- La₃CoAg (Pnma): r²SCAN electrons per atom (filled shells, La 5d) 2.3, band centre from the Fermi level (filled shells, La 5d) -1.52 eV, electrons per atom (filled shells, La 4f) 0.2, band centre from the Fermi level (filled shells, La 4f) -1.50 eV, electrons per atom (filled shells, Co 3d) 7.9, band centre from the Fermi level (filled shells, Co 3d) -1.85 eV
- Sc₅AgIn₆ (Immm): r²SCAN net moment 0.00 μB/atom
- Y₂PtIn (P4/mmm): r²SCAN nearest neighbours (Y–Pt) 3.01 Å, nearest neighbours (Y–In) 3.31 Å
- Cd4TeSe2S (I-42m): r2SCAN+rVV10 shifted to the HSE06 gap refractive index at 589 nm (across c) 2.74, refractive index at 589 nm (along c) 2.73
- Cr₄VTe₈ (P3̄m1): r2SCAN+rVV10 magnetisation 0.48 T, spin polarisation at Fermi level 52 %
- imiterite (Ag₂HgS₂) (P2₁/c): r²SCAN bulk modulus 60 GPa
- V₄CrAl₃ (Pmmm): r²SCAN net moment 0.00 μB/atom
- jeppeite (K2Ti6O13) (C2/m): r²SCAN gap slope with pressure 23.6 meV/GPa, calculated gap slope with log volume -2.85 eV, calculated least direct gap slope with log volume -2.54 eV, hydrostatic bulk modulus 121 GPa
- NbS₂Cl₂ (C2/m): r2SCAN+rVV10 elastic constant (C11) 84.1 GPa, elastic constant (C12) 39.8 GPa, elastic constant (C13) 5.8 GPa, elastic constant (C22) 112 GPa, elastic constant (C23) 10.2 GPa, elastic constant (C33) 30.2 GPa
- La₃MgN (Pmmm): r2SCAN+rVV10 calculated band gap 0.00 eV
- Sr2IrPt3Si4 (P-4m2): r²SCAN electrons per atom (filled shells, Ir 5d) 8.2, band centre from the Fermi level (filled shells, Ir 5d) -3.46 eV, electrons per atom (filled shells, Pt 5d) 9.0, band centre from the Fermi level (filled shells, Pt 5d) -4.40 eV, electrons per atom (filled shells, Si 3p) 3.0, band centre from the Fermi level (filled shells, Si 3p) -3.96 eV
- SrAgScTe3 (C2/m): HSE06 calculated least direct gap 1.00 eV, calculated band gap with spin-orbit coupling 0.68 eV, calculated least direct gap with spin-orbit coupling 0.95 eV
- RbHgCdBr₅ (C2/c): r2SCAN+rVV10 field gradient Vzz (Rb) 3.19 ×10²¹ V/m², field gradient's asymmetry (Rb) 0.65, quadrupole coupling size (Rb) 10.3 MHz, highest NQR line (Rb) 5.50 MHz, field gradient Vzz (Cd) -6.47 ×10²¹ V/m², field gradient's asymmetry (Cd) 0.63
- K2HgPt(CN)6·2H2O (P21/c): r2SCAN+rVV10 volume 15.4 Å³/atom; vs lab value: volume = 16.22 Å³/atom (diffraction)
- MgCuAu₆ (P4/mmm): r²SCAN permittivity at 633 nm (ε1) -11, permittivity at 633 nm (ε2) 3.9
- C₁₁H₁₄BrNO₂ (P1̄): r2SCAN+rVV10 mean Bader basin volume (C) 9.3 Å³, mean Bader basin volume (H) 5.8 Å³, mean Bader basin volume (O) 16.1 Å³, mean Bader basin volume (N) 12.2 Å³, mean Bader basin volume (Br) 36.5 Å³